DFT results

Crystal & Space group & System & Theory & Cell volume per atom [Å^3/atom] & measured \\
\hline
MoTe$_2$ (molybdenum(IV) telluride) & P2$_1$/m, no. 11 & - & r2SCAN+rVV10 & 26.1 & MoTe2 (P63/mmc): volume 24.96 Å³/atom (diffraction) \\
La2TmMg & Fm-3m & - & PBE & 32.3 & - \\
B$_2$AsP & Pna2$_1$, no. 33 & - & r2SCAN & 12.6 & - \\
RbAuBr$_3$Cl & P2$_1$, no. 4 & - & r2SCAN+rVV10 & 31.2 & - \\
LiYSiSe$_4$ & P2$_1$, no. 4 & - & r2SCAN & 25.0 & - \\
KVF$_3$ (potassium vanadium trifluoride) & I4/mcm, no. 140 & - & r2SCAN+U & 14.1 & KVF3 (Pm-3m): volume 14.10 Å³/atom (diffraction) \\
MgSO$_3$ (magnesium sulphite) & P-43m, no. 215 & - & PBE & 26.4 & - \\
PbMn$_2$O$_3$ & C2/c, no. 15 & - & r2SCAN+U & 17.4 & - \\
β-TaON & P21/c & - & r2SCAN+rVV10 & 10.6 & volume 10.76 Å³/atom (diffraction) \\
La$_3$GeN & P4/mmm, no. 123 & - & r2SCAN & 24.7 & - \\
Zr3Si2OS3 & P4/nmm & - & PBE & 16.1 & - \\
NbOs$_2$B$_6$ & Cmcm, no. 63 & - & r2SCAN & 9.3 & - \\
Ca2HfO4 & Pbam & - & r2SCAN & 13.1 & - \\
KMgAlWO$_6$ & P312, no. 149 & - & r2SCAN+rVV10 & 14.1 & - \\
NaLiO & P-43m & - & r2SCAN & 10.9 & - \\
Sr$_3$Os$_2$Tc$_2$O$_{12}$ & Cm, no. 8 & - & r2SCAN & 12.6 & - \\
Ca$_2$Ir$_2$PtSi$_5$ & Ibam, no. 72 & spin polarization neglected & r2SCAN & 16.8 & - \\
CoVO$_4$ & Cmcm, no. 63 & - & r2SCAN+U & 10.6 & - \\
CsRbNa$_4$O$_3$ & I4mm, no. 107 & - & r2SCAN & 17.6 & - \\
NaNb3O6 & Immm & - & r2SCAN & 11.9 & - \\
FeBrF & Cm & - & r2SCAN+rVV10 & 19.0 & - \\
Li$_2$MnBr$_6$ & R-3, no. 148 & - & r2SCAN+rVV10 & 24.4 & - \\
Ba$_2$SrSi$_3$O$_9$ & C2/c, no. 15 & - & r2SCAN & 16.4 & - \\
Au(IO$_3$)$_2$ & P2$_1$/c, no. 14 & - & r2SCAN & 18.7 & - \\